Simulation summary

At the PBEsol level, TlCo2Te2 (I4/mmm) shows a net moment of 0.00 μB per atom.

According to PBEsol+U+V (U and V by linear response), thortveitite-type Mn2P2O7 (C2/m) has a largest moment of an atom by PBEsol+U+V of 4.25 μB.

According to r²SCAN, hexagonal BaH2 (P6_3/mmc) has an energy of formation of -0.62 eV per atom. Experiment gives BaH2 (Pnma) a formation enthalpy of -40.9 kcal/mol (298 K).

At the r²SCAN+rVV10 level, LiSbO2 (C2/c) shows an energy of formation of -1.72 eV per atom.

According to r²SCAN, hexagonal MoN2Zn (P6_3/mmc) has an energy of formation of -0.42 eV per atom.

At the PBE level, ThNi (Pnma) shows a volume of 21.6 Å³ per atom. In experiments on it, the volume is 21.61 Å³/atom (diffraction).

According to r²SCAN+U, tetragonal MnO6V2 (I4/mmm) has a volume of 28.5 Å³ per atom. As measured, MnO6V2 (C2/m) has a volume of 11.39 Å³/atom (diffraction).

At the r²SCAN level, Chevrel-phase HgMo6S8 shows an energy of formation of -0.74 eV per atom.

At the r²SCAN level, triclinic Cl3LiMn (P1) shows a density of 2.74 g/cm³, an energy above competing phases of 16 meV/atom and a cohesive energy of 3.53 eV/atom.

At the r²SCAN level, trigonal As4Ba2La3 (P-3m1) shows an energy of formation of -1.57 eV per atom.

According to r²SCAN, tetragonal GdMg (P4/mmm) has a shear modulus of 25 GPa and a Young's modulus of 62 GPa.

According to r²SCAN+rVV10, monoclinic S10Sc7U2 (Pm) has a density of 5.08 g/cm³, an energy above competing phases of 26 meV/atom, a cohesive energy of 5.90 eV/atom and a states at Fermi level of 0.55 per eV per atom.